First-principles data

With r2SCAN+D3(BJ), we obtain for As4O2Se3S [Cm, #8] a mean atomic volume of 20.3 Å³/atom.
Calculations on SnZrBr6 [R-3] with HSE06 hybrid DFT yield a mean atomic volume of 33.7 Å³/atom.
Calculations on Rh2MoWO10 [Pmm2, #25] with r2SCAN meta-GGA yield a mean atomic volume of 11.3 Å³/atom.
Calculations on Ac2SiBr2 [P-3m1, #164] with r2SCAN+D3(BJ)-ATM yield a mean atomic volume of 36.6 Å³/atom.
With mBEEF, we obtain for ScPtCuSn [F-43m] a mean atomic volume of 16.7 Å³/atom.
With DFT (PBEsol), we obtain for NaFe2Sb2 [I4/mmm, #139] a mean atomic volume of 20.5 Å³/atom.
With r2SCAN meta-GGA, we obtain for YbNi4P2 [P42/mnm] a mean atomic volume of 12.5 Å³/atom. As measured, it has a volume of 12.75 Å³/atom (diffraction).
Calculations on HfMn2O3 [P-62c, #190] with HSE03 yield a mean atomic volume of 11.7 Å³/atom.
With DFT (PBEsol), we obtain for Pd3Te4 [R-3m, #166] a mean atomic volume of 22.9 Å³/atom.
With r2SCAN meta-GGA, we obtain for TiSn3O8 [Immm, #71] a mean atomic volume of 11.7 Å³/atom.
Calculations on Ti3Mn5 [Im-3m] with MACE-MPA-0 (machine-learned potential) yield a mean atomic volume of 12.8 Å³/atom.
Calculations on IrSb2 [P21/c, #14] with CHGNet 0.3.0 (machine-learned potential) yield a mean atomic volume of 22.8 Å³/atom.
Calculations on Hf3Se [Cmcm, #63] with r2SCAN meta-GGA yield a mean atomic volume of 20.0 Å³/atom.
With DFT (PBEsol), we obtain for CoNi3 [R-3m, #166] a mean atomic volume of 10.4 Å³/atom.
With DFT (PBEsol), we obtain for Sr2PdAg [P21/m, #11] a mean atomic volume of 28.1 Å³/atom.
Calculations on Hf2Zr2SnS10 [C2/m] with rVV10 yield a mean atomic volume of 23.2 Å³/atom.